We ran PBEsol on beta-MoGe2 in I4/mmm (+1% biaxial strain in the (001) plane) and found that its minimum optical phonon frequency ω<sub>min</sub> at the Γ point (imaginary modes negative) is 185.1 cm^-1. When AuAg<sub>2</sub>Sn in P3m1 is calculated with PET-OMat-S (machine-learned potential) (remark: without LO-TO splitting), the highest Γ-point phonon frequency is 148 cm^-1. We ran PBE on a freestanding sheet of GeSe (germanium selenide) (+0.5% biaxial strain in its plane) and found that its E<sub>strained</sub> − E<sub>unstrained</sub> is 0.165 meV atom⁻¹ and its average in-plane stress σ<sub>2D</sub> (+ tensile, − compressive) is 0.203 N/m. When Ti<sub>2</sub>ZrMoSi<sub>4</sub> in Pmm2 is calculated with PBEsol, the mean atomic volume is 15.3 Å^3/atom. We ran PBE on CdZnTe2 in P3m1 (remark: without LO-TO splitting) and found that its highest Γ-point phonon frequency is 165 cm^-1. We ran PBE on ScBN2 in P3m1 and found that its mean atomic volume is 10.3 Å^3/atom. We ran PET-OMat-S (machine-learned potential) on FeCo<sub>2</sub>PtB<sub>4</sub> in Pm and found that its bulk modulus K is 283 GPa. We ran PBE on Mg<sub>2</sub>Cd<sub>3</sub>ZnTe<sub>6</sub> in C222 (+0.5% uniaxial strain along [100]) and found that its mean atomic volume is 34.5 Å^3/atom. We ran PBEsol on GaScO3 in C2/m and found that its electron band mass is 0.43 mₑ. We ran PBE on t-hafnium oxide and found that its shear modulus (VRH average) is 48.22 GPa, its isotropic Young's modulus in the Voigt–Reuss–Hill (VRH) scheme is 132.8 GPa, its structural energy difference relative to the P21/c form is 55.44 meV atom⁻¹ and its Poisson's ratio (Hill) is 0.377. As measured, HfO2 (P21/c) has a shear modulus of 109.2 GPa (powder, sonic resonance at room temperature). As measured, HfO2 (phase not stated) has a Young's modulus of 220 GPa and a Poisson's ratio of 0.25 (bulk value). When a freestanding sheet of ZrSnP<sub>2</sub>Cl<sub>2</sub> is calculated with r2SCAN (remark: doubtful), the conduction band minimum below the vacuum level is 5.29 eV. We ran r2SCAN on Ti3Al5 in Pmmm and found that its a is 3.901 Å, its lattice parameter b is 4.020 Å, its c-axis lattice parameter is 8.070 Å, its ρ is 3.654 g/cm^3, its nearest-neighbor distance averaged over all atoms is 2.752 Å and its shortest Ti–neighbor distance in the first coordination shell is 2.721 Å. When In<sub>5</sub>NAs<sub>4</sub> in R3m is calculated with r2SCAN, the DOS within ~0.2 eV of E<sub>F</sub> is 0.070 states/eV per atom. When NaCuHfSe<sub>3</sub> in Pnma (+3.6% uniaxial strain along [001], other dimensions held) is calculated with PET-OMat-S (machine-learned potential), the E<sub>strained</sub> − E<sub>unstrained</sub> is 7.585 meV atom⁻¹ and the applied uniaxial stress (σ > 0 for tension) is 2.885 GPa. We ran PBEsol on AgCoAl in I4mm and found that its DOS within ~0.2 eV of E<sub>F</sub> is 0.482 states/eV per atom. We ran revPBE+D3(BJ) on Rb2PbSnIBr5 in Pmmm and found that its heat of formation is -1.41 eV/atom.